DFT results

Crystal, Symmetry, Case, measured, Theory, Remark, Result
caesium hexafluoroplatinate(IV), "P-3m1, no. 164", -, -, PBEsol, -, theoretical smallest direct gap 2.628 eV
Pd2BiTe3, P-3m1, -, -, PET-OMat-S (machine-learned potential), -, bulk modulus 51 GPa
Hf3TiS8, -, "2D form, under an in-plane biaxial strain of +3%", -, HSE06, -, mean distance to the nearest neighbour 2.517 Å; height between the outermost atoms 2.833 Å; shortest distance from S to its first shell of neighbours 2.445 Å; longest distance from S to its first shell of neighbours 2.585 Å
Cd2Al, "Immm, no. 71", -, -, PBEsol, -, transverse speed of sound in a polycrystal 1.406 km/s; elastic Debye temperature 174.8 K
NaBi2NbSe6, "C2/m, no. 12", -, -, r2SCAN, doubtful: the gap is so narrow that the bands may be inverted, hole mass (harmonic mean over directions) 0.683 m_e
NbPd3Zn2, "P4/mmm, no. 123", -, -, PBEsol, -, volume 14.4 Å³ per atom
A15 V3Au, -, "ε_[110] = -1%, uniaxial", unstrained V3Au (Pm-3m): volume 15.57 Å³/atom (diffraction), PBEsol, -, volume 13.8 Å³ per atom
Pd6AlSb, "Amm2, no. 38", -, -, r2SCAN, -, volume 15.3 Å³ per atom
Ru4Pt2NiAl7, "C2/m, no. 12", -, -, rVV10, -, density of states within about 0.4 eV of the Fermi level 0.225 states/eV per atom
Cd2LuSbO6, "C2/m, no. 12", -, -, mBJ, -, theoretical smallest direct gap 3.616 eV
Ni3Co4Al, P4/mmm, -, -, SCAN, doubtful: it includes the strain energy of another functional's geometry, energy of formation -0.17 eV per atom
CuFe2Se4, C2/m, -, -, r2SCAN, -, density of states within about 0.2 eV of the Fermi level 0.606 states/eV per atom; spin polarisation near the Fermi level 22.65 %; largest spin moment on one atom 2.949 μB